Simulation summary

## Mg5Au4Ge [P4/mmm, #123]
HISS results
density of states N(E) averaged over approximately E_F ± 0.2 eV: 0.219 states/eV per atom

## MgPb3S4 [R-3m], (11-20) surface, 10.1 Å film
HISS results
computed E_g^dir: 1.241 eV

## Cs2Li2TiO4 [P-1, #2], neutral Li monovacancy (VLi) (4-fold site), 36-atom cell
r²SCAN+D3(BJ)-ATM results
computed widest gap in the density of states around E_F: 4.624 eV
computed E_gap (HOMO-LUMO): 0.000 eV

## Zr2PdAl2 [P4/mbm], (100) surface, 12.9 Å film
HSE12 results
computed band-gap energy: 0.00 eV

## CdHgZn2S3Se [Cm]
WC results
remark: doubtful: it includes the strain energy of another functional's geometry
ΔE_mix vs. Cm Hg2Zn2S3Se and Cm Cd2Zn2S3Se: -1.272 meV/atom

## Mg2Cd2PdPtCu6 [R3m]
DFT (PBEsol) results
formation energy from the elements: -0.23 eV/atom

## BiGaO3 (11-20) surface [R-3, #148], 7.8 Å film
HSE06 hybrid DFT results
computed E_g^dir: 4.356 eV

## scheelite-type SrCrO4
DD-RSH-CAM results
computed widest gap in the density of states around E_F: 5.939 eV
computed E_gap (HOMO-LUMO): 5.939 eV
experiment: SrCrO4 (P21/c): band gap = 2.44 eV (powder, UV-visible diffuse reflectance)

## TiSnPt2Se8 [P3m1, #156]
GFN1-xTB (tight binding) results
remark: doubtful: it relaxed to a cell whose proportions differ from the given one's by over 8%
density of states N(E) averaged over approximately E_F ± 0.4 eV: 0.808 states/eV per atom

## TaWCo4 [P63mc, #186]
HSE06 hybrid DFT results
remark: doubtful: it includes the strain energy of another functional's geometry
formation energy from the elements: 0.49 eV/atom

## MgScZn3 [P21/m], neutral Zn vacancy (3-fold site), 40-atom cell
r2SCAN meta-GGA results
density of states N(E) averaged over approximately E_F ± 0.4 eV: 0.498 states/eV per atom

## Co2AlSi2 [P-3m1, #164], Cu incorporated on the Al sublattice (CuAl), 1 in 6
MACE-MPA-0 (machine-learned potential) results
substitutional energy: 1.23 eV

## Ir2Ni10CuAu3 [Pmmm, #47]
SevenNet-l3i5 (machine-learned potential) results
transverse sound velocity v_t of the polycrystalline aggregate: 2.176 km s⁻¹
Debye temperature (elastic): 312.0 K

## L12 NbRh3, Na incorporated on the Nb sublattice (NaNb), 12.5% Na
DFT-LDA results
density of states N(E) averaged over approximately E_F ± 0.4 eV: 0.705 states/eV per atom

## diamond cubic Sn
HSE12 results
density of states N(E) averaged over approximately E_F ± 0.4 eV: 0.029 states/eV per atom

## RuCo2CuAl4 [P4/mmm]
HSE06 hybrid DFT results
density of states N(E) averaged over approximately E_F ± 0.4 eV: 0.206 states/eV per atom